Computed values

1. GeSi4C4Sn (space group P3m1), +1.6% biaxial strain in the (11-20) plane, other dimensions held: LDA density of states N(E) averaged over approximately E_F ± 0.2 eV 0.147 states/eV per atom
2. Ge1 O8 Si3 (space group C2/m), uniaxial [001] strain of +1%: PBEsol longest Ge–neighbour distance in the first coordination sphere 1.910 Å, mean transverse normal strain -0.297 %
3. Sn4Te3Se, sheet: LDA conduction band minimum below the vacuum level 3.84 eV
4. CaNb2O6 (space group Pbcn): PET-MAD-S 1.6+D3(BJ) (machine-learned potential) volume per atom 12.4 Å³/atom [expt.: volume = 12.41 Å³/atom (diffraction)]